SnPb2ZnS4 (space group C2/m); PBEsol; formation energy per atom -0.49 eV atom⁻¹
BiInSe2 (space group R3m), +0.5% [1-100] uniaxial strain; rSCAN; average electron effective mass 0.23 mₑ
AlAuSe2 (space group I-42d); PBEsol; cell volume per atom 23.8 Å³/atom
Al3Sc2BN6 (space group R3), constrained to the Ga2Al3BN6 lattice; HSE12s; calculated lowest direct band-gap energy E_dir 5.004 eV
C16H30Si2 (space group P-1), external pressure of 2 GPa; HSE06+D3(BJ); calculated bandgap 4.71 eV
rock salt rubidium hydride (space group Fm-3m); PBEsol; cell volume per atom 26.0 Å³/atom; vs observed: volume = 27.50 Å³/atom (diffraction)
V5BaO8 (space group P4/m), constrained to the BaNb5O8 lattice; r2SCAN-L; calculated bandgap 0.00 eV
IrRhMo4WTa (space group Pmm2); HSE06; cell volume per atom 15.4 Å³/atom
ZnCd2Mg3Te6 (space group P-4m2), +1.5% [001] uniaxial strain; HSE06; calculated lowest direct band-gap energy E_dir 2.307 eV; ΔE vs. the undeformed cell 0.583 meV per atom; σ (uniaxial, tension positive) 0.413 GPa
Sc5SbBi4 (space group I4/m); MACE-MPA-0 (machine-learned potential); formation energy per atom -0.72 eV atom⁻¹
C10HgMn2O10 (space group P-1), +4.5% biaxial strain in the (010) plane; GW (G₀W₀@r2SCAN); calculated bandgap 4.54 eV
W4Ge3Si5 (space group Cm), +3.6% isotropic strain within the (010) plane; r2SCAN; distance from Si to its farthest first-shell neighbor 2.825 Å; strain component in the direction normal to (010) -1.177 %
CuNa2PS4 (space group I-42m); PBEsol; D_calc 2.612 g/cc; avg. NN distance r_NN 2.258 Å; a 5.184 Å; unit-cell parameter c 12.71 Å; mean distance d_avg of the 4 nearest atoms from the Na site 2.695 Å
CoRhSr2Si2 (space group P-4m2), +3.6% isotropic strain within the (001) plane; PBEsol; DOS near E_F (about ±0.2 eV) 0.736 states/eV per atom; mean in-plane normal stress in the tension-positive convention 4.183 GPa
Ca3Al3Ge2NbO14 (space group P321), constrained to the Ca3Al3Si2NbO14 lattice; r2SCAN; avg. NN distance r_NN 1.840 Å; mean distance d_avg of the 4 nearest atoms from the Ge site 1.750 Å
LiH3N3C3O3Cl (space group R3m); PBEsol; shear modulus (VRH average) 7.59 GPa; Young's modulus (Voigt–Reuss–Hill average) 20.79 GPa; single-crystal elastic constant C11 87.79 GPa; single-crystal elastic constant C12 57.77 GPa; single-crystal elastic constant C13 6.48 GPa
Ag4La5Si (space group P4/mmm); OFR2 (remark: doubtful: it includes the strain energy of another functional's geometry); formation energy per atom -0.32 eV atom⁻¹
BaMg2Cu3 (space group P4/mmm); PET-OMat-S (machine-learned potential) (remark: without LO-TO splitting); highest optical phonon frequency at Γ 263 1/cm
LaCo2Zn2 (space group I4/mmm), on the lattice of LaPt2Zn2; HSE06; v_t (polycrystal) 1.810 km s⁻¹; elastic Debye temperature θ_D 223.8 K
Cr13CoIr2 (space group P4/mmm); r2SCAN (remark: doubtful); v_t (polycrystal) 3.506 km s⁻¹; elastic Debye temperature θ_D 490.0 K
IrRuCa2O6 (space group C2/m); HSE03 (remark: doubtful); largest on-site spin moment 1.576 μ_B
BeCd7S6Se2 (space group P3m1), +2% isotropic strain within the (11-20) plane; HSE06; a 4.161 Å; unit-cell parameter c 27.68 Å; D_calc 4.686 g/cc; avg. NN distance r_NN 2.497 Å; minimum first-shell distance around Cd 2.547 Å; distance from Cd to its farthest first-shell neighbor 2.676 Å
MoSe2 (molybdenum(IV) selenide) (space group C2/m), external pressure of 1 GPa; LDA; calculated bandgap 0.00 eV; vs observed: MoSe2 (P63/mmc): band gap = 1.1 eV (n-type)
NiAl2 (space group Fm-3m), on the lattice of PdAl2; HSE06; DOS near E_F (about ±0.2 eV) 0.367 states/eV per atom; largest on-site spin moment 0.000 μ_B